DFT results

When a neutral aluminum-on-niobium antisite in GaAlNb₆ [Pm3̄, cubic] (32 atoms per supercell) is calculated with DFT-PBEsol, the near-Fermi-level density of states (DOS, window half-width ≈ 0.4 eV) is 1.032 states/eV per atom.
When Nb substituting for W in tetragonal WSi2 [I4/mmm] (1 in 9) is calculated with DFT-PBE, the near-Fermi-level density of states (DOS, window half-width ≈ 0.4 eV) is 0.172 states/eV per atom.
We ran PBE+D3(BJ) on a sheet of Ga2TeSe [P-3m1] (2 layers) and found that its energy of cleavage is 0.3 J/m².
When a 2D sheet of 2H-stannic sulfide (5 monolayers) is calculated with r2SCAN+D3(BJ)-ATM, the EA is 5.2 eV. When SnS2 (P-3m1) is measured, the electron affinity is 4.16 eV (single crystal, 300 K, slight surface contamination, possible band bending, XPS and IPES).
When TiGeSi [Imm2] is calculated with DFT (r2SCAN) (remark: doubtful: it includes the strain energy of another functional's geometry), the enthalpy of formation is -0.2 eV/atom.
When a 2D sheet of 3R-tungsten(IV) sulfide [R3m, rhombohedral] (1-layer) is calculated with r2SCAN+rVV10, the ionization potential is 5.9 eV. In experiments on WS2 (R3m), the ionisation energy is 5.74 eV (film, 1 layer).
When a (1 0 0)-oriented surface of Mn₂YGeC [Cmcm, orthorhombic] (7.4 Å thick) is calculated with DFT-PBEsol, the vacuum work function is 4.0 eV.
We ran DFT (LDA) on a (1 0 1)-oriented surface of Mn₂CsP₂ [I4/mmm, tetragonal] (11.1 Å thick) (remark: doubtful: it includes the strain energy of another functional's geometry) and found that its surface energy per unit area is 1.0 J/m².
When a niobium-on-titanium substitution in rock-salt titanium(III) nitride [Fm3̄m, cubic] (doped with 6.25% niobium) is calculated with DFT (LDA), the near-Fermi-level density of states (DOS, window half-width ≈ 0.4 eV) is 0.405 states/eV per atom.
We ran DFT-PBEsol on Zn₃SeTe₂ [Imm2, orthorhombic] and found that its compression modulus is 55 GPa.
When Sc₃YB₈ [P6/mmm, hexagonal] is calculated with DFT (LDA) (remark: doubtful: it includes the strain energy of another functional's geometry), the enthalpy of formation is -0.8 eV/atom.
When a sheet of Hf4ZrS10 [C2/m] (1 layer) is calculated with MACE-MPA-0+D3(BJ) (machine-learned potential), the enthalpy of formation is -1.6 eV/atom.
We ran DFT-PBEsol on ilmenite NiTiO3 [R-3] (remark: not the ground state) and found that its enthalpy of formation is -2.1 eV/atom. In experiments on it, the formation enthalpy is -1202.4 kJ/mol (298 K).
When the (11-20) surface of AuAg [R-3m] (8.8 Å film) is calculated with DFT-PBE, the vacuum work function is 4.6 eV.
We ran AM05 on Mo6CoNiB6 [C2/m] and found that its near-Fermi-level density of states (DOS, window half-width ≈ 0.4 eV) is 0.408 states/eV per atom.
When the (001) surface of galena (PbS) [Fm-3m] (15.0 Å film) is calculated with DFT-PBEsol, the ionization potential is 4.5 eV. When PbS (Fm-3m) is measured, the ionisation energy is 5 eV (photoemission threshold).
We ran DFT-PBE on InAgRbCsCl₆ [F4̄3m, cubic] and found that its compression modulus is 26 GPa.
We ran DFT (LDA) on a chlorine-on-selenium substitution (site 3 of 4) in a sheet of CrTa₃Se₈ (1 of 24 replaced) and found that its near-Fermi-level density of states (DOS, window half-width ≈ 0.4 eV) is 0.338 states/eV per atom, its spin polarization P close to the Fermi level is -13.13 % and its maximum local spin moment is 1.643 Bohr magnetons.
We ran DFT-PBE on a (1 0 0)-oriented surface of NiPtSi₂ [Pmn2₁, orthorhombic] (7.0 Å thick) and found that its mean NN distance is 2.321 Å, its film thickness measured between the outermost atomic centers is 5.238 Å and its shortest nearest-neighbor distance is 2.245 Å.
We ran vdW-DF-C09 on a 2D sheet of MoWO₆ [Pm, monoclinic] (2 monolayers) (remark: doubtful) and found that its ionization potential is 7.7 eV.
When the neutral tellurium vacancy (site 4 of 5) in Sb₆SeTe₈ [Cm, monoclinic] (30-atom supercell, referenced to the pure elements) is calculated with PET-MAD-S 1.6 (machine-learned potential) (remark: doubtful: it includes the strain energy of another functional's geometry), the defect formation enthalpy ΔH_f is 1.4 eV.
When TiWTaN₃ [P3, trigonal] is calculated with DFT-PBEsol, the near-Fermi-level density of states (DOS, window half-width ≈ 0.4 eV) is 0.151 states/eV per atom.
When an antimony-on-germanium substitution in GeSi₂N₄ [Cc, monoclinic] (1 of 4 replaced) is calculated with DFT-PBEsol (remark: doubtful: it includes the strain energy of another functional's geometry), the substitution energy E_sub is 3.7 eV.
We ran DFT-PBEsol on a (112̄0)-oriented surface of AlScN₂ [R3̄m, rhombohedral] (7.6 Å thick) and found that its computed bandgap energy is 0.5 eV.